First-principles data

AM05 run on orthorhombic MgSiN2 [Pna21], (100) surface, 13.2 Å film finished: conduction band minimum below the vacuum level = 2.3 eV
HSE06 run on zinc blende AlP, (110) face, 9.7 Å film finished: conduction band minimum below the vacuum level = 4.5 eV
PBEsol run on TlInS2-II [R-3m], (11-20) surface, 3.8 Å film finished: conduction band minimum below the vacuum level = 4.2 eV
r²SCAN+D3(BJ) run on beta-BaZn2As2 [I4/mmm, tetragonal], (101) face, 7.8 Å film finished: conduction band minimum below the vacuum level = 3.7 eV
PBE run on cubic SnS2 [Fd-3m, cubic], (001) face, 7.8 Å film finished: conduction band minimum below the vacuum level = 4.9 eV [lab value: SnS2 (2H polytype, hexagonal layered, P-3m1): electron affinity = 4.16 eV (single crystal, (001) face, 300 K, IPES and XPS secondary electron cut-off)]
PBEsol run on theta-Al2O3, (001) face, 10.9 Å film finished: conduction band minimum below the vacuum level = 3.9 eV [lab value: Al2O3 (phase not stated): electron affinity = 1 eV]
r2SCAN run on rhombohedral Cd5STe4 [R3m, rhombohedral], (11-20) face, 4.6 Å film finished: conduction band minimum below the vacuum level = 3.4 eV
PBE0@PBE run on wurtzite AlAs [P63mc, hexagonal], (11-20) face, 6.0 Å film finished: conduction band minimum below the vacuum level = 3.9 eV [lab value: AlAs (zincblende, F-43m): electron affinity = 3.5 eV (298 K)]
r²SCAN+D3(BJ) run on Sb4Se3Te3 [C2/m], (010) surface, 8.3 Å film finished: conduction band minimum below the vacuum level = 4.1 eV
LAK run on trigonal Al2NP [P3m1, trigonal], (11-20) face, 6.9 Å film finished: conduction band minimum below the vacuum level = 3.4 eV
PBEsol run on rhombohedral MgInAlO4 [R3m, rhombohedral], (11-20) face, 8.2 Å film finished: conduction band minimum below the vacuum level = 3.9 eV
PBE0@PBE run on WMoSe4 [Pmma], sheet, 1 layer finished: conduction band minimum below the vacuum level = 3.0 eV
PBE run on tetragonal NaGaSe2 [I4/mcm, tetragonal], (101) face, 7.4 Å film finished: conduction band minimum below the vacuum level = 3.5 eV
WC run on trigonal NbVN2 [P3m1, trigonal], (11-20) face, 6.1 Å film finished: conduction band minimum below the vacuum level = 4.0 eV
r2SCAN run on tetragonal Tl2AlInSe4 [I-42m, tetragonal], (100) face, 8.0 Å film finished: conduction band minimum below the vacuum level = 4.8 eV
PBE+D3(BJ) run on trigonal ZrSSe [P3m1, trigonal], ultrathin sheet, 2 layers (remark: doubtful) finished: conduction band minimum below the vacuum level = 5.3 eV
PBE run on rhombohedral Li2SbNbO6 [R-3, rhombohedral], (11-20) face, 10.4 Å film finished: conduction band minimum below the vacuum level = 5.0 eV
PBE+D3 run on tetragonal LaCuOSe [P4/nmm, tetragonal], (100) face, 4.1 Å film finished: conduction band minimum below the vacuum level = 2.9 eV
LDA run on orthorhombic CdSn5O6 [Pmm2, orthorhombic], ultrathin sheet, 2 layers (remark: doubtful) finished: conduction band minimum below the vacuum level = 3.5 eV
PBE run on α-quartz GeO2 [P3221, trigonal], (0001) face, 7.6 Å film finished: conduction band minimum below the vacuum level = 5.4 eV
PBE+D3(BJ) run on rhombohedral InTe [R3m, rhombohedral], ultrathin sheet, 1 layer finished: conduction band minimum below the vacuum level = 3.8 eV
LDA run on wurtzite ZnSe, (10-10) face, 14.0 Å film finished: conduction band minimum below the vacuum level = 4.3 eV [lab value: ZnSe (cubic, F-43m): electron affinity = 4.09 eV]
HSE06@PBE run on trigonal SrGeMoO6 [P312, trigonal], (11-20) face, 10.3 Å film finished: conduction band minimum below the vacuum level = 4.3 eV
rVV10 run on monoclinic WMoO6 [Pm, monoclinic], ultrathin sheet, 2 layers (remark: doubtful) finished: conduction band minimum below the vacuum level = 7.0 eV
LDA run on trigonal Sn3CGe2 [P3m1, trigonal], (11-20) face, 4.1 Å film finished: conduction band minimum below the vacuum level = 4.5 eV
LDA run on monoclinic InGa2Al2As5 [Cm, monoclinic], (010) face, 6.2 Å film finished: conduction band minimum below the vacuum level = 4.9 eV
r²SCAN+D4 run on wurtzite CdTe, (10-10) face, 15.9 Å film finished: conduction band minimum below the vacuum level = 3.8 eV [lab value: CdTe (F-43m): electron affinity = 4.28 eV (p-type)]
PBE+D3(BJ) run on ZnCl2 [P42/nmc], sheet, 5 layers finished: conduction band minimum below the vacuum level = 3.8 eV
PBE+D4 run on orthorhombic In3P2Sb [Imm2, orthorhombic], (100) face, 8.7 Å film finished: conduction band minimum below the vacuum level = 3.8 eV
PBEsol run on rhombohedral InAlTe3 [R-3, rhombohedral], (0001) face, 19.5 Å film finished: conduction band minimum below the vacuum level = 5.1 eV
HSE06@PBE run on monoclinic SnGeS2Se2 [Cm, monoclinic], ultrathin sheet, 2 layers (remark: doubtful: the step to a band edge, which was taken from another method's bands, may not hold here) finished: conduction band minimum below the vacuum level = 5.4 eV
PBE+D3(BJ) run on W2S3Se [Cm], sheet, 2 layers (remark: doubtful) finished: conduction band minimum below the vacuum level = 3.7 eV